Simulation summary

Q: What does r2SCAN+rVV10 give for monoclinic Er1 I6 Tb1 [No. 5]?
A: The atomic volume is 42.1 Å³ per atom.

Task: estimate the r²SCAN result for K2V8O21 [C2/m].
Answer: atomic volume 12.8 Å³ per atom

When CrO(OH) (R3m) is measured, the volume is 8.67 Å³/atom (diffraction).
Q: What does r2SCAN+U+rVV10 give for CrO(OH) [R3m]?
A: The atomic volume is 8.6 Å³ per atom.

Q: What does r²SCAN give for orthorhombic Cu1 S4 V1 Zr1 [No. 74]?
A: The atomic volume is 18.8 Å³ per atom.

Task: estimate the r2SCAN+U+rVV10 result for K2MnSnCl6 [P-1].
Answer: atomic volume 27.6 Å³ per atom

Q: What does r²SCAN give for tetragonal As1 Ir2 Si1 Sr1 [No. 107]?
A: The atomic volume is 18.5 Å³ per atom.

Q: What does r2SCAN+rVV10 give for monoclinic S6 Ti1 Zr2 [No. 12]?
A: The atomic volume is 21.7 Å³ per atom.

Q: What does r²SCAN give for monoclinic Bi1 Cs5 Mo4 O16 [No. 15]?
A: The atomic volume is 20.2 Å³ per atom.

Task: estimate the r²SCAN result for SrNb4O6 [P4/mmm].
Answer: atomic volume 12.8 Å³ per atom

Task: estimate the r2SCAN+U result for monoclinic Fe1 Li2 O4 Ti1 [No. 9].
Answer: atomic volume 9.2 Å³ per atom

Task: estimate the r2SCAN+rVV10 result for orthorhombic Au1 K1 Te3 U1 [No. 63].
Answer: atomic volume 32.0 Å³ per atom

Q: What does r²SCAN give for orthorhombic Mn3 Pd2 Pt3 [No. 65]?
A: The atomic volume is 14.8 Å³ per atom.

Q: What does r2SCAN+U give for trigonal Cu2 F9 Fe1 [No. 164]?
A: The atomic volume is 13.3 Å³ per atom.

Q: What does r2SCAN+rVV10 give for monoclinic Cd1 Cl8 Pb2 Sr1 [No. 10]?
A: The atomic volume is 29.7 Å³ per atom.

Task: estimate the r²SCAN result for trigonal Cd2 F9 Pd1 Rb3 [No. 164].
Answer: atomic volume 16.9 Å³ per atom

In experiments on BaZr(BO3)2 (R3c), the volume is 13.07 Å³/atom (diffraction).
Task: estimate the r²SCAN result for rhombohedral barium zirconium borate [No. 167].
Answer: atomic volume 13.2 Å³ per atom

Q: What does r²SCAN give for tetragonal Hf1 La4 N5 [No. 79]?
A: The atomic volume is 17.1 Å³ per atom.

Q: What does r²SCAN give for tetragonal Ni15 Ta1 Zn4 [No. 123]?
A: The atomic volume is 11.2 Å³ per atom.

Q: What does r2SCAN+rVV10 give for tetragonal Au1 Sn5 Te4 [No. 139]?
A: The atomic volume is 29.4 Å³ per atom.

Q: What does r²SCAN give for triclinic Au3 Mg1 Pd2 [No. 2]?
A: The atomic volume is 16.4 Å³ per atom.

Q: What does r²SCAN give for Ti5Ge [P-62m]?
A: The atomic volume is 16.5 Å³ per atom.

Task: estimate the r²SCAN result for orthorhombic Au8 Ga1 Mg2 [No. 71].
Answer: atomic volume 17.7 Å³ per atom

Task: estimate the r2SCAN+U result for trigonal Fe1 O9 Sn2 Sr3 [No. 164].
Answer: atomic volume 12.8 Å³ per atom

Q: What does r2SCAN+rVV10 give for triclinic C14H10F6N2 [No. 2]?
A: The atomic volume is 10.1 Å³ per atom.

Q: What does r²SCAN give for rhombohedral Ca1 Ni9 Sr2 [No. 166]?
A: The atomic volume is 15.0 Å³ per atom.

Task: estimate the r²SCAN result for orthorhombic Hf2 In3 Zr3 [No. 71].
Answer: atomic volume 22.1 Å³ per atom

Task: estimate the r²SCAN result for monoclinic Ba2 Ca4 Sr3 [No. 12].
Answer: atomic volume 52.2 Å³ per atom

Q: What does r²SCAN give for Ca3CuGa3Si2 [P-62m]?
A: The atomic volume is 19.7 Å³ per atom.

Task: estimate the r2SCAN+rVV10 result for rhombohedral Ca1 Ce3 K4 S8 [No. 166].
Answer: atomic volume 27.1 Å³ per atom

Task: estimate the r²SCAN result for Ni9InGa2 [P4/mmm].
Answer: atomic volume 11.6 Å³ per atom

Q: What does r²SCAN give for Y2Pd2In3 [C2/m]?
A: The atomic volume is 22.1 Å³ per atom.

Experimentally, Mn3ZnN (Pm-3m) has a volume of 11.88 Å³/atom (diffraction).
Task: estimate the r²SCAN result for antiperovskite Mn3ZnN.
Answer: atomic volume 12.3 Å³ per atom